Computed values

| formula | space group | case | measured | functional | remark | result |
|---|---|---|---|---|---|---|
| RuCu9Al2 | P-3m1 | at 7.5 GPa | - | r2SCAN | - | electronic density of states near the Fermi level (within about 0.4 eV) 0.439 states/eV per atom |
| tungsten triselenide | P6/mmm | - | - | r²SCAN+rVV10 | - | electronic density of states near the Fermi level (within about 0.4 eV) 0.660 states/eV per atom |
| TaNb₆C₇ | R3̄m | +1% strain applied along the [112̄0] axis | - | PBE | - | electronic density of states near the Fermi level (within about 0.4 eV) 0.373 states/eV per atom; strain energy per atom 1.548 meV atom⁻¹; applied uniaxial stress (σ > 0 for tension) 4.473 GPa |
| Ti₂TaVS₈ | Cmm2 | +1.5% equibiaxial strain in (100), other strain components zero | - | PBE | - | electronic density of states near the Fermi level (within about 0.4 eV) 0.444 states/eV per atom; spin polarization around the Fermi energy 46.80 %; largest atomic spin magnetic moment 1.533 μ_B |
| TiSn₃Se₈ | P2/m | +2.25% biaxial strain parallel to (100) | - | r²SCAN+D3(BJ) | - | electronic density of states near the Fermi level (within about 0.4 eV) 0.246 states/eV per atom; strain energy per atom 9.266 meV atom⁻¹; mean in-plane normal stress in the tension-positive convention 2.426 GPa |
| V₂PBr | Amm2 | at 5 GPa | - | vdW-DF | - | electronic density of states near the Fermi level (within about 0.4 eV) 0.781 states/eV per atom |
| mercury peroxide | Pa3̄ | - | - | PBE | - | electronic density of states near the Fermi level (within about 0.4 eV) 0.284 states/eV per atom |
| pyrite-type nickel disulfide | - | -1% biaxial strain parallel to (001) | - | LDA | - | electronic density of states near the Fermi level (within about 0.4 eV) 0.679 states/eV per atom; strain energy per atom 1.655 meV atom⁻¹; mean in-plane normal stress in the tension-positive convention -2.002 GPa |
| V₂AlO₄ | I4₁/amd | -1.5% biaxial strain parallel to (001) | - | LDA | doubtful | electronic density of states near the Fermi level (within about 0.4 eV) 0.400 states/eV per atom |
| Ti3NO3 | R-3m | - | - | r2SCAN | - | electronic density of states near the Fermi level (within about 0.4 eV) 0.535 states/eV per atom |
| Ta₁₀Ge₃Si₃ | Fmm2 | - | - | r2SCAN | - | electronic density of states near the Fermi level (within about 0.4 eV) 0.343 states/eV per atom |
| Pb₃SnRu₂O₉ | P4/mmm | +4.5% biaxial strain parallel to (001) | - | r²SCAN+rVV10 | - | electronic density of states near the Fermi level (within about 0.4 eV) 0.447 states/eV per atom |
| Nb₃WO₈ | P2/m | +2% biaxial strain parallel to (001) | - | r2SCAN | - | electronic density of states near the Fermi level (within about 0.4 eV) 0.445 states/eV per atom; strain energy per atom 8.236 meV atom⁻¹; mean in-plane normal stress in the tension-positive convention 5.626 GPa |
| TaWCrC | P3m1 | - | - | rSCAN | - | electronic density of states near the Fermi level (within about 0.4 eV) 0.729 states/eV per atom |
| SrMn₂As₂ | P3̄m1 | magnetic ordering: ferromagnetic | SrMn2As2 (trigonal CaAl2Si2-type, P-3m1): ordered moment 3.6 μB (for Mn, neutron diffraction) | LDA | - | electronic density of states near the Fermi level (within about 0.4 eV) 0.825 states/eV per atom; spin polarization around the Fermi energy -1.19 %; largest atomic spin magnetic moment 2.099 μ_B |
| MoSi₂C₃ | P3m1 | +0.5% biaxial strain parallel to (0001) | - | r2SCAN | - | electronic density of states near the Fermi level (within about 0.4 eV) 0.320 states/eV per atom |
| PdAu₂In₃ | Cmmm | -3% biaxial strain parallel to (100) | - | PBEsol | - | electronic density of states near the Fermi level (within about 0.4 eV) 0.370 states/eV per atom; mean in-plane normal stress in the tension-positive convention -3.798 GPa |
| Zr4SSe6Te | P3m1 | +1% biaxial strain in the (0001) plane, other dimensions held | - | LDA | - | electronic density of states near the Fermi level (within about 0.4 eV) 0.170 states/eV per atom |
| Ti₂GaS₄ | Fd3̄m | at 9 GPa | - | GFN1-xTB (tight binding) | - | electronic density of states near the Fermi level (within about 0.4 eV) 1.730 states/eV per atom |
| PtSTe | Cm | - | - | WC | - | electronic density of states near the Fermi level (within about 0.4 eV) 0.306 states/eV per atom |
| Co₂Al₅ | P6₃/mmc | -3% biaxial strain parallel to (0001) | - | r2SCAN | - | electronic density of states near the Fermi level (within about 0.4 eV) 0.243 states/eV per atom; strain energy per atom 24.90 meV atom⁻¹; mean in-plane normal stress in the tension-positive convention -10.14 GPa |
| HfTaN2 | Amm2 | +1% uniaxial strain along [001] | - | PBEsol | - | electronic density of states near the Fermi level (within about 0.4 eV) 0.317 states/eV per atom; strain energy per atom 1.666 meV atom⁻¹; applied uniaxial stress (σ > 0 for tension) 4.807 GPa |
| WSiC₂ | P3m1 | under uniaxial strain of -1.5% in the [112̄0] direction, other dimensions fixed | - | r2SCAN | - | electronic density of states near the Fermi level (within about 0.4 eV) 0.312 states/eV per atom |
| Ni₈Ge₃Si | Imm2 | at 12 GPa | - | r2SCAN | - | electronic density of states near the Fermi level (within about 0.4 eV) 0.481 states/eV per atom |
| Li₂Fe₃TeO₈ | P6₃mc | +0.75% biaxial strain parallel to (0001) | - | PBE | doubtful | electronic density of states near the Fermi level (within about 0.4 eV) 0.500 states/eV per atom |
| Ca3P2As4Cl4 | P3m1 | on the lattice of Pb3P2As4Cl4 | - | optB88-vdW | doubtful | electronic density of states near the Fermi level (within about 0.4 eV) 0.430 states/eV per atom |
| TaMoN₂ | P3m1 | - | - | r2SCAN | - | electronic density of states near the Fermi level (within about 0.4 eV) 0.345 states/eV per atom |
| Ba2LaCu3O7 | Pmmm | +3% biaxial strain in the (001) plane, other dimensions held | - | PBEsol | doubtful | electronic density of states near the Fermi level (within about 0.4 eV) 0.412 states/eV per atom; strain energy per atom 22.34 meV atom⁻¹ |
| PtCu₃Al₈ | C222 | -1.5% biaxial strain parallel to (001) | - | PBEsol | - | electronic density of states near the Fermi level (within about 0.4 eV) 0.345 states/eV per atom; strain energy per atom 4.640 meV atom⁻¹; mean in-plane normal stress in the tension-positive convention -3.479 GPa |
| Co2Ir | I4/mmm | at 10 GPa | - | SCAN | - | electronic density of states near the Fermi level (within about 0.4 eV) 1.025 states/eV per atom; largest atomic spin magnetic moment 1.829 μ_B |
| Ni2Si | Pnma | - | - | WC | - | electronic density of states near the Fermi level (within about 0.4 eV) 0.419 states/eV per atom |
| CoNi3Si2 | P21/m | +2.4% biaxial strain in the (001) plane | - | PBE | - | electronic density of states near the Fermi level (within about 0.4 eV) 0.536 states/eV per atom |